Simulation summary

Compound; Symmetry; Theory; Remark; Bulk modulus [GPa]; lab value
TiTaIn2; P4/mmm; MACE-MPA-0 (machine-learned potential); -; 127; -
TaWS3Te; P3m1; rVV10; -; 55; -
W3Ni2; C2/m; SevenNet-l3i5 (machine-learned potential); -; 229; -
ordered InP0.4As0.6; Cm; DFT-PBEsol; -; 60; -
Ag2CdSiSSe3; Cm; HSE12; -; 54; -
Ni2SnIn; P4/mmm; HSE12s; -; 133; -
AlVO4; Cmcm; DFT-PBEsol; -; 114; -
Zr6Cr3Ir2Au; Cmmm; DFT-PBEsol; -; 166; -
Ti2TaNi; P4/mmm; DFT-PBEsol; doubtful: it relaxed to a cell whose proportions differ from the given one's by over 8%; 163; -
NaScSeTe; R3m; PET-MAD-S 1.6+D3(BJ) (machine-learned potential); -; 42; -
TaTi2MoCo2; Fmm2; DFT-PBEsol; -; 209; -
LaPt2As2; I4/mmm; DFT-PBEsol; -; 137; -
Co8RhPt; P4/m; DFT-PBEsol; -; 242; -
Pb4Se2TeS; Cm; GFN1-xTB (tight binding); -; 81; -
La2ZrN3; P-3m1; PET-OMAD-S (machine-learned potential); -; 149; -
La2AgCuSi2; P-6m2; hybrid DFT (HSE06); -; 81; -
Ba3Ca3Bi2SbH3; R32; DFT (LDA); -; 39; -
TaTi2Fe3Co3Si3; Imm2; PET-OMat-S (machine-learned potential); -; 217; -
ordered CaBr3.5Cl0.5; P1; DFT-PBEsol; -; 15; -
Ir2CdGa; P4/mmm; hybrid DFT (HSE06); -; 205; -
ordered Ge0.75Sn0.25Te; R-3m; MACE-MPA-0 (machine-learned potential); -; 45; Ge0.75Sn0.25Te (alloy, R3m): bulk modulus 34 GPa (resonant ultrasound spectroscopy at room temperature)
KNa2Bi; Fm-3m; PBEsol+D3(BJ); -; 21; -
V3CrSe8; P-3m1; rVV10; doubtful; 36; -
Si3Ge2Sn; I-4m2; vdW-DF3-opt2; -; 70; -
FrAlS2; C2/c; DFT-PBEsol; -; 17; -
RbTlTeSe4; Cm; DFT-PBEsol; -; 23; -
ordered InP0.8Sb0.2; Cm; MACE-MPA-0 (machine-learned potential); -; 60; -
TaNbTiSi6; P2; DFT-PBEsol; -; 180; -
Nb6AlIn2C3; Cm; PET-MAD-S 1.6 (machine-learned potential); -; 149; -
CuBSSe; Cc; PBEsol+U; -; 107; -
VNi; P4/mmm; DFT-PBEsol; -; 227; -
BaGd2O3; C2/m; SevenNet-0 (machine-learned potential); -; 91; -